PBEsol on HSE06 bands with spin–orbit coupling gives boron nitride (space group P-6m2, #187) an electron mobility averaged over all directions at 300 K of 35.75 cm² V⁻¹ s⁻¹, an electron mobility perpendicular to the c axis at 300 K of 51.57 cm² V⁻¹ s⁻¹, an electron mobility parallel to c at 300 K of 4.102 cm² V⁻¹ s⁻¹, a μp at 300 K (isotropic average) of 90.87 cm² V⁻¹ s⁻¹, a mobility of holes parallel to the basal plane at T = 300 K of 132.0 cm² V⁻¹ s⁻¹ and a 300 K hole mobility along the crystallographic c axis of 8.625 cm² V⁻¹ s⁻¹. Experimentally, BN (cubic, F-43m) has an electron mobility of 200 cm²/(V s) (300 K), a hole mobility of 500 cm²/(V s) (5e+18 carriers per cm³, Hall mobility, p-type) and a hole mobility of 500 cm²/(V s) (300 K, p-type, acceptor concentration 5e18 cm-3). Experimentally, BN (zincblende, F-43m) has an electron mobility of 200 cm²/(V s) (n-type, highest achieved, donor density 6e16 cm-3).

GGA-PBE gives CsCl-type ScRu (under biaxial strain of +1% in the (001) plane, other dimensions fixed) a near-Fermi-level density of states (DOS, window half-width ≈ 0.2 eV) of 0.972 states/eV per atom, an average band velocity magnitude at EF of 5.011 10⁵ m/s, a strain energy Es of 3.411 meV atom⁻¹ and a half-trace of the in-plane stress tensor (compression negative) of 3.147 GPa.

r²SCAN predicts that ZrNbMo2 (space group Fm-3m) has an average band velocity magnitude at EF of 5.428 10⁵ m/s, a GH of 32.55 GPa, a modulus of elasticity (Hill average) of 92.27 GPa, a C11 of 285.1 GPa, a C12 of 136.8 GPa and a C44 of 17.37 GPa.

r²SCAN gives hcp magnesium metal (space group P63/mmc, #194) ((0001) plane strained biaxially by -1.5%) a V/N of 22.2 Å³/atom. Experimentally, unstrained Mg (P63/mmc) has a volume of 23.79 Å³/atom (diffraction).

GGA-PBEsol predicts that AlAg (space group P4/mmm) has a V/N of 16.2 Å³/atom. Measurements on AlAg (R-3m) find a volume of 17.18 Å³/atom (diffraction).

vdW-DF2 predicts that Pt7Cu (space group Fm-3m, #225) has a near-Fermi-level density of states (DOS, window half-width ≈ 0.2 eV) of 1.523 states/eV per atom.

GGA-PBEsol predicts that VFe2Cd (space group Fm-3m, #225) (remark: doubtful) has a C12 of 146.5 GPa, a C44 of 74.59 GPa, a largest atomic spin magnetic moment of 0.995 Bohr magnetons, a Poisson's ratio (Hill) of 0.358, a longitudinal acoustic velocity (polycrystalline average) of 5.152 km s⁻¹ and an aggregate shear-wave velocity VS of 2.421 km s⁻¹.

MACE-MPA-0 (machine-learned potential) predicts that HfZrB2 (space group P4/mmm, #123) has a lowest ω_opt(Γ) (< 0 if imaginary) of 114.8 cm^-1.

HSE06@PBE predicts that cesium auride (space group Pm-3m, #221) (-3.6% strain along [001], no Poisson relaxation) has a theoretical Eg (direct) of 1.381 eV.

r²SCAN predicts that AlB2-type ScB2 (space group P6/mmm) has a formation energy per atom of -0.92 eV/atom. When ScB2 (P6/mmm) is measured, the formation enthalpy is -307 kJ/mol (298 K, solute-solvent drop calorimetry).

GGA-PBEsol gives Ti2Pt2GeSi (space group P-4m2, #115) a harmonic mean of the directional hole effective masses of 0.698 mₑ, a GH of 69.18 GPa, a modulus of elasticity (Hill average) of 183.3 GPa, a C11 of 280.5 GPa and a C12 of 98.88 GPa.

PET-OMAD-S (machine-learned potential) predicts that Sc2AlC2 (space group I4/mmm, #139) (remark: without LO-TO splitting) has a highest Γ-point phonon frequency of 719 cm^-1.